crystal, space group, system, method, remark, result, measured
Sc3AlO6, Cmc21, temperature: 300, HSE06, -, "maximum directional lattice thermal conductivity κ_lat at T = 300 K (BTE with HSE06 force constants) 4.82 W/m·K; average lattice thermal conductivity without isotope scattering at 300 K from the Boltzmann transport equation using HSE06 3.64 W/m·K; 4ph share of the total scattering rate of heat-carrying phonons at 300 K (HSE06 phonon BTE) 8.8 %; phonon mean free path at 50% cumulative lattice thermal conductivity at 300 K (BTE, HSE06) 11.3 nm; a-axis lattice thermal conductivity at 300 K (BTE, HSE06) 3.77 W/m·K; κph,b (300 K, HSE06 BTE) 2.34 W/m·K", -
rhombohedral LaAlO3, R-3c, -, HSE06, -, maximum directional lattice thermal conductivity κ_lat at T = 300 K (BTE with HSE06 force constants) 10.38 W/m·K, -
Cu2 S1 Se2 Sn1, Cmc21, temperature: 300, HSE06, -, "maximum directional lattice thermal conductivity κ_lat at T = 300 K (BTE with HSE06 force constants) 5.68 W/m·K; average lattice thermal conductivity without isotope scattering at 300 K from the Boltzmann transport equation using HSE06 5.13 W/m·K; 4ph share of the total scattering rate of heat-carrying phonons at 300 K (HSE06 phonon BTE) 20.5 %; phonon mean free path at 50% cumulative lattice thermal conductivity at 300 K (BTE, HSE06) 257.2 nm; a-axis lattice thermal conductivity at 300 K (BTE, HSE06) 4.88 W/m·K; κph,b (300 K, HSE06 BTE) 4.73 W/m·K", -
orthorhombic MgSiN2, Pna21, temperature: 300, HSE06, -, "maximum directional lattice thermal conductivity κ_lat at T = 300 K (BTE with HSE06 force constants) 61.08 W/m·K; average lattice thermal conductivity without isotope scattering at 300 K from the Boltzmann transport equation using HSE06 61.22 W/m·K; 4ph share of the total scattering rate of heat-carrying phonons at 300 K (HSE06 phonon BTE) 2.1 %; phonon mean free path at 50% cumulative lattice thermal conductivity at 300 K (BTE, HSE06) 215.5 nm; a-axis lattice thermal conductivity at 300 K (BTE, HSE06) 53.64 W/m·K; κph,b (300 K, HSE06 BTE) 61.08 W/m·K", "thermal conductivity = 23 W/(m K) (polycrystal, 300 K)"
half-Heusler YNiBi, F-43m, -, HSE06, -, maximum directional lattice thermal conductivity κ_lat at T = 300 K (BTE with HSE06 force constants) 7.65 W/m·K, -
Ga4 O8 Sn1, C2/m, -, HSE06, -, maximum directional lattice thermal conductivity κ_lat at T = 300 K (BTE with HSE06 force constants) 19.43 W/m·K; relative increase in HSE06 κph at T = 300 K with all elements monoisotopic 1.34 %, -
ordered Hf0.5Zr0.5O2, P21/c, temperature: 300, HSE06, -, "maximum directional lattice thermal conductivity κ_lat at T = 300 K (BTE with HSE06 force constants) 18.07 W/m·K; average lattice thermal conductivity without isotope scattering at 300 K from the Boltzmann transport equation using HSE06 15.32 W/m·K; 4ph share of the total scattering rate of heat-carrying phonons at 300 K (HSE06 phonon BTE) 5.3 %; phonon mean free path at 50% cumulative lattice thermal conductivity at 300 K (BTE, HSE06) 38.7 nm; a-axis lattice thermal conductivity at 300 K (BTE, HSE06) 14.66 W/m·K; κph,b (300 K, HSE06 BTE) 13.50 W/m·K", -
rock-salt MnO, -, temperature: 300, HSE06, without scattering by spins, "maximum directional lattice thermal conductivity κ_lat at T = 300 K (BTE with HSE06 force constants) 12.82 W/m·K; average lattice thermal conductivity without isotope scattering at 300 K from the Boltzmann transport equation using HSE06 12.83 W/m·K; a-axis lattice thermal conductivity at 300 K (BTE, HSE06) 12.82 W/m·K; κph,b (300 K, HSE06 BTE) 12.82 W/m·K; lattice thermal conductivity along the c axis at 300 K (BTE, HSE06) 12.82 W/m·K", "thermal conductivity = 0.1 W/(cm K) (single crystal, 310 K, Verneuil-grown, unannealed)"
ilmenite-type ZnTiO3, -, temperature: 300, HSE06, -, "maximum directional lattice thermal conductivity κ_lat at T = 300 K (BTE with HSE06 force constants) 5.94 W/m·K; average lattice thermal conductivity without isotope scattering at 300 K from the Boltzmann transport equation using HSE06 5.59 W/m·K; 4ph share of the total scattering rate of heat-carrying phonons at 300 K (HSE06 phonon BTE) 14.4 %; phonon mean free path at 50% cumulative lattice thermal conductivity at 300 K (BTE, HSE06) 28.3 nm; a-axis lattice thermal conductivity at 300 K (BTE, HSE06) 5.94 W/m·K; κph,b (300 K, HSE06 BTE) 5.94 W/m·K", -
Al2 Ge2 O7, C2/c, temperature: 300, HSE06, -, "maximum directional lattice thermal conductivity κ_lat at T = 300 K (BTE with HSE06 force constants) 13.09 W/m·K; average lattice thermal conductivity without isotope scattering at 300 K from the Boltzmann transport equation using HSE06 12.88 W/m·K; 4ph share of the total scattering rate of heat-carrying phonons at 300 K (HSE06 phonon BTE) 9.6 %; phonon mean free path at 50% cumulative lattice thermal conductivity at 300 K (BTE, HSE06) 115.0 nm; a-axis lattice thermal conductivity at 300 K (BTE, HSE06) 12.70 W/m·K; κph,b (300 K, HSE06 BTE) 12.90 W/m·K", -
Ag1 Al3 As2 Te2, P-4m2, -, HSE06, -, maximum directional lattice thermal conductivity κ_lat at T = 300 K (BTE with HSE06 force constants) 4.31 W/m·K, -
AcN, P63mc, -, HSE06, -, maximum directional lattice thermal conductivity κ_lat at T = 300 K (BTE with HSE06 force constants) 40.79 W/m·K, -
M-ErTaO4, -, -, HSE06, -, maximum directional lattice thermal conductivity κ_lat at T = 300 K (BTE with HSE06 force constants) 6.89 W/m·K, -
Ga2 Mn3 O8, C2/m, temperature: 300, HSE06, without scattering by spins, "maximum directional lattice thermal conductivity κ_lat at T = 300 K (BTE with HSE06 force constants) 33.94 W/m·K; average lattice thermal conductivity without isotope scattering at 300 K from the Boltzmann transport equation using HSE06 18.43 W/m·K; a-axis lattice thermal conductivity at 300 K (BTE, HSE06) 7.61 W/m·K; κph,b (300 K, HSE06 BTE) 33.94 W/m·K; lattice thermal conductivity along the c axis at 300 K (BTE, HSE06) 10.41 W/m·K", -
CuGa2AsSe2, I-4m2, "temperature: 300, grain: 1", HSE06, -, "maximum directional lattice thermal conductivity κ_lat at T = 300 K (BTE with HSE06 force constants) 9.69 W/m·K; average lattice thermal conductivity without isotope scattering at 300 K from the Boltzmann transport equation using HSE06 8.62 W/m·K; 4ph share of the total scattering rate of heat-carrying phonons at 300 K (HSE06 phonon BTE) 14.0 %; phonon mean free path at 50% cumulative lattice thermal conductivity at 300 K (BTE, HSE06) 118.3 nm; a-axis lattice thermal conductivity at 300 K (BTE, HSE06) 9.69 W/m·K; κph,b (300 K, HSE06 BTE) 9.69 W/m·K", -
F4 Li2 Zn1, C2/m, -, HSE06, -, maximum directional lattice thermal conductivity κ_lat at T = 300 K (BTE with HSE06 force constants) 6.31 W/m·K; relative increase in HSE06 κph at T = 300 K with all elements monoisotopic 0.67 %, -